Computed values

- Sr$_2$PtCu (P6$_3$/mmc, hexagonal), +3% biaxial strain in the (0001) plane: r2SCAN+SOC mean density of states in a window of roughly ±0.2 eV centred on E$_F$ 0.667 states/eV per atom, total energy per atom referenced to zero strain 17.81 meV per atom, ⟨σ$_∥$⟩ (tension positive) 2.772 GPa
- C$_{10}$H$_6$Cl$_2$CuI$_4$N$_2$ (P$\bar{1}$, triclinic): r2SCAN+D3(BJ) net magnetization 0.04 μ_B/atom
- Zr$_4$RhCu (Cmmm, orthorhombic): DFT (r2SCAN) mean density of states in a window of roughly ±0.2 eV centred on E$_F$ 0.533 states/eV per atom
- COS (R3m), at 8 GPa: HSE06+BSE E$_b$^exc of the direct-exciton ground state 1.880 eV, lowest bright exciton energy 3.521 eV, refractive index at 589 nm including excitonic effects 2.116; vs measured: COS (R3m): refractive index = 1.574 (film, at 670 nm, 50 K, two-angle laser interferometry)
- Lu$_3$NbO$_7$ (Pnma, orthorhombic): r2SCAN+D3(BJ)-ATM cell volume per atom 12.6 Å3/atom
- monoclinic Ta4ReSe10 (Cm): DFT (r2SCAN) (remark: doubtful: it includes the strain energy of another functional's geometry) enthalpy of formation -0.85 eV atom⁻¹
- BaTi$_2$O$_5$ (Pnma, orthorhombic): DFT (PBEsol) average electron effective mass 1.80 m0
- Mo$_2$TiVSe$_8$ (Pmm2, orthorhombic): r2SCAN+D3(BJ) net magnetization 0.07 μ_B/atom
- KLaRu$_2$O$_6$ (C2/m, monoclinic): hybrid DFT (HSE06) calculated energy gap 1.99 eV
- ordered Zr$_{0.75}$Ti$_{0.25}$S$_2$ (P$\bar{4}$3m, cubic): LAK (remark: doubtful) harmonic mean of the directional hole effective masses 0.914 m0
- Ta$_5$C$_3$P$_2$ (R$\bar{3}$m, rhombohedral): DFT (r2SCAN) mean density of states in a window of roughly ±0.2 eV centred on E$_F$ 0.254 states/eV per atom
- NbV$_5$ (P$\bar{3}$m1, trigonal), +2% uniaxial strain along [0001], other dimensions held: HLE17 mean density of states in a window of roughly ±0.2 eV centred on E$_F$ 2.013 states/eV per atom